Computed values

At the r2SCAN+U level, Li2MnHfO4 [P4122] shows a calculated least direct gap of 3.75 eV and a calculated band gap with spin-orbit coupling of 3.54 eV.
At the HSE06 hybrid DFT level, MgWO4 [P-43m] shows a calculated least direct gap of 6.38 eV, a calculated band gap with spin-orbit coupling of 6.14 eV, a density of 5.57 g/cm³ and an energy above competing phases of 118 meV/atom. In experiments on MgWO4 (P2/c), the band gap is 4.95 eV (77 K, excitation threshold of thermally stimulated luminescence), the optical gap is 4.17 eV (at an unstated temperature, by ultraviolet–visible spectroscopy, on a sample made by solid-state reaction) and the density is 6.89 g/cm³.
At the r2SCANh level, LiMg5Nb5O17(SO4) [P1] (no spin) shows a calculated least direct gap of 5.37 eV and a density of 3.68 g/cm³.
According to HSE06 hybrid DFT, Zn2Ta2NF11 [Fmmm] (no spin) has a calculated least direct gap of 5.09 eV and a density of 4.70 g/cm³.
At the HSE06 hybrid DFT level, K3WAsSe3 [Pnma] shows a calculated least direct gap of 1.93 eV and a calculated band gap with spin-orbit coupling of 1.90 eV.
According to HSE06 hybrid DFT, Ba4P2S [I-42d] has a calculated least direct gap of 1.91 eV.
According to HSE06 hybrid DFT, LaAlF6 [R-3] has a calculated least direct gap of 8.98 eV.
At the HSE06 hybrid DFT level, CaLaAlSiN4 [P21] shows a calculated least direct gap of 3.30 eV, a calculated band gap with spin-orbit coupling of 3.16 eV, a density of 4.55 g/cm³ and an energy above competing phases of 20 meV/atom.
According to HSEsol, SnSO4 [Pnma] has a calculated least direct gap of 5.46 eV, a calculated band gap with spin-orbit coupling of 5.43 eV and a density of 3.95 g/cm³. Experimentally, SnSO4 (Pnma) has a density of 4.15 g/cm³ (experimental, not X-ray).
At the HSE06 hybrid DFT level, Bi2SiS4 [Ccce] shows a calculated least direct gap of 1.41 eV and a calculated band gap with spin-orbit coupling of 1.12 eV.
At the HSE06 hybrid DFT level, Sr2(CN2)F2 [P-3m1] shows a calculated least direct gap of 5.05 eV.
At the HSE06 hybrid DFT level, Rb4NaSnWO3F9 [R3m] shows a calculated least direct gap of 5.07 eV and a calculated band gap with spin-orbit coupling of 5.07 eV.
At the HSE06 hybrid DFT level, Na2Ge2O5 [Pbca] shows a calculated least direct gap of 4.57 eV and a calculated band gap with spin-orbit coupling of 4.57 eV.
At the HSE06 hybrid DFT level, B25C6N25 [P1] shows a calculated least direct gap of 2.80 eV, a density of 1.89 g/cm³ and an energy above competing phases of 38 meV/atom.
At the HSE06 hybrid DFT level, AcBiAl2O6 [Pmc21] shows a calculated least direct gap of 5.14 eV, a density of 8.66 g/cm³ and an energy above competing phases of 50 meV/atom.
According to HSE06 hybrid DFT, CsLiCa2Re2O10 [Cmcm] has a calculated least direct gap of 3.21 eV.
At the HSE06 hybrid DFT level, RaSnAs2 [I4/mcm] shows a calculated least direct gap of 1.33 eV.
At the HSE06 hybrid DFT level, Ge3As2Te6 [R3m] shows a calculated least direct gap of 0.15 eV.
At the HSE06 hybrid DFT level, Ti2GeO6 [I41/amd] shows a calculated least direct gap of 4.05 eV.
At the HSEsol level, monoclinic GeAs shows a calculated least direct gap of 0.96 eV, a calculated band gap with spin-orbit coupling of 0.95 eV, a density of 5.28 g/cm³ and an energy above competing phases of -12 meV/atom. Measurements on GeAs (C2/m) find a band gap of 0.8 eV (monoclinic layered, single crystal, 77 K, scanning tunnelling spectroscopy) and a density of 5.37 g/cm³ (SiAs type, directly measured density).
According to HSE06 hybrid DFT, RbInSe2 [C2/c] has a calculated least direct gap of 2.55 eV and a calculated band gap with spin-orbit coupling of 2.41 eV.
According to HSE06 hybrid DFT, GaAlSb2 [I-42d] has a calculated least direct gap of 1.57 eV.
At the HSE06 hybrid DFT level, Rb2Zn2O3 [P21/m] shows a calculated least direct gap of 2.95 eV, a calculated band gap with spin-orbit coupling of 2.95 eV, a density of 4.81 g/cm³ and an energy above competing phases of 28 meV/atom.
At the HSE06 hybrid DFT level, Na3V5O14 [P31m] shows a calculated least direct gap of 3.70 eV.